Computed values

Compound & Symmetry & Method & ΔH$_f$ [eV atom⁻¹] & experiment \\
\hline
Ta$_5$N$_6$ & P6$_3$/mcm, no. 193 & r²SCAN & -1.31 & - \\
AgSrN & P42/mmc & GGA-PBE & -0.21 & - \\
BaCdAsF & P4/nmm, no. 129 & r²SCAN+rVV10 & -2.12 & - \\
tellurium dioxide & Fdd2, no. 43 & r²SCAN+rVV10 & -1.10 & TeO2 (P41212): formation enthalpy = -77.69 kcal/mol (298 K) \\
TaO$_2$(OCN) & P2$_1$, no. 4 & rev-vdW-DF2 & -1.76 & - \\
Ac$_2$CdO$_4$ & P2$_1$/c, no. 14 & r²SCAN & -2.85 & - \\
NiGa & P2$_1$3, no. 198 & r²SCAN & -0.40 & NiGa (Pm-3m): formation enthalpy = -89.7 kJ/mol (give or take 0.02, by high-temperature direct synthesis calorimetry) \\
Sr$_2$YH$_7$ & Imm2, no. 44 & r²SCAN+rVV10 & -0.67 & - \\